Computed values

r²SCAN predicts that 4H-Ge (+3% [0001]/[112̄0] shear strain) has a calculated band gap of 0.17 eV.

GGA-PBEsol gives BaBiO3 [Pm-3m] (at 16 GPa) a calculated band gap of 0.00 eV.

Experimentally, unstrained NbAs (I41md) has a band gap of 0 eV (a metal, no gap). HSEsol predicts that NbAs [I41md] (-2.25% uniaxial strain along [110]) has a calculated band gap of 0.00 eV.

rVV10 predicts that C2Cl4N3As [Cmcm] (on the lattice of C2Cl4N3P) has a calculated band gap of 2.37 eV.

HSE06 predicts that orthorhombic yttrium manganese carbide (YMnC₂) [Cmcm] (up-down-up-down spin configuration) has a calculated band gap of 0.00 eV.

LDA gives monoclinic Hg₄SnTe₄Se [Cm] a calculated band gap of 0.27 eV.

HSE06 predicts that Sn5Si4C3 [Pm] has a calculated band gap of 0.00 eV.

r²SCAN+SOC predicts that tetragonal intermetallic V₂Ru [I4/mmm] has a calculated band gap of 0.00 eV.

SG4 predicts that tetragonal intermetallic Ta₂Mo₂AgCu₃ [P4mm] has a calculated band gap of 0.00 eV.

HSE06 gives ScGa2N3 [Amm2] (on the lattice of ScAl2N3) a calculated band gap of 2.54 eV.

optB86b-vdW predicts that tetragonal indium palladium telluride (InPd₆Te) [P4/mmm] (uniaxial strain ε = -1% along [110]) has a calculated band gap of 0.00 eV.

evGW0@r²SCAN predicts that tetragonal magnesium cadmium zinc sulfide (MgCd₆ZnS₈) [P4̄2m] (at a pressure of 2 GPa) has a calculated band gap of 2.75 eV.